Simulation summary

compound; symmetry; system; theory; remark; result; experiment
ordered Cd₀.₇₅Zn₀.₂₅S; P4̄2m, no. 111; neutral sulfur monovacancy (V_S), under -0.5% of biaxial strain in the (001) plane, 32-atom cell; PBE0; -; "calculated maximum bandgap in the neighbourhood of the Fermi energy 3.401 eV; calculated highest occupied to lowest unoccupied eigenvalue gap 3.401 eV"; -
BaS; -; film, in (110) orientation,, about 11 Å thick; PBEsol; -; "lattice parameter along the a axis 4.499 Å; unit-cell parameter b 6.362 Å; ⟨dNN⟩ 3.071 Å; vertical distance between the top and bottom atoms 8.713 Å"; -
Pb; -; (0001) film, about 12 Å thick, with Ge for the outermost Pb; PBE; -; N(E) within ~0.2 eV of EF 0.434 states/eV per atom; -
GaB2As3; P3m1; Cd substituting for B (site 1 of 4), 1 in 16; PET-OMAD-S (machine-learned potential); -; substitution energy E_sub 1.1 eV; -
SiGe₂N₄; P2₁/m, no. 11; (010) facet, 7.6 Å film; MS2; -; CBM depth below vacuum 4.9 eV; -
NbWSSe₃; P3m1, no. 156; -; rev-vdW-DF2; -; N(E) within ~0.4 eV of EF 0.426 states/eV per atom; -
paraelectric SbSI; Pnma, no. 62; neutral sulfur monovacancy (V_S), 24-atom cell, from the pure elements; r2SCAN+D3(BJ); -; E_form 1.6 eV; -
ordered Mg₀.₅Cd₀.₂₅Zn₀.₂₅S; Pm, no. 6; -; WC; -; electron band mass 0.21 m₀; -
ordered Si₀.₅Ge₀.₅; Pm, no. 6; gallium at the silicon position (Ga_Si) (next to 4 Ge), 1 in 16; PET-OMAD-S (machine-learned potential); -; substitution energy E_sub 0.1 eV; -
WNi; P4/mmm, no. 123; (110) facet, 5.6 Å film; AM05; -; WF 3.9 eV; -
thortveitite-type In₂Si₂O₇; -; (110) facet, 15.7 Å film; HSE06@PBE; -; CBM depth below vacuum 4.7 eV; -
Bi2InSbTe6; -; sheet; PBE; doubtful; valence band maximum below the vacuum level 5.3 eV; -
AlAs; Imm2, no. 44; neutral interstitial aluminum (Alᵢ), under -1.6% of biaxial strain in the (110) plane, 32-atom cell; r2SCAN; -; "calculated maximum bandgap in the neighbourhood of the Fermi energy 1.073 eV; calculated highest occupied to lowest unoccupied eigenvalue gap 0.000 eV"; undoped AlAs (F-43m): band gap 2.2 eV (0 K)
MnNbAs₂; P3̄m1, no. 164; (101̄0) facet, 9.3 Å film; PBE; -; WF 4.7 eV; -
MgZn₂O₃; P3m1, no. 156; antimony at the magnesium position (Sb_Mg) (site 2 of 2), 1 in 6; PBE+D3; -; "calculated maximum bandgap in the neighbourhood of the Fermi energy 1.044 eV; calculated highest occupied to lowest unoccupied eigenvalue gap 0.000 eV"; MgZn2O3 (alloy, P63mc): band gap 3.99 eV (film, optical transmission)
MgGeN₂; P3m1, no. 156; (112̄0) facet, 9.7 Å film; PBE; -; E_surf 1.0 J/m^2; -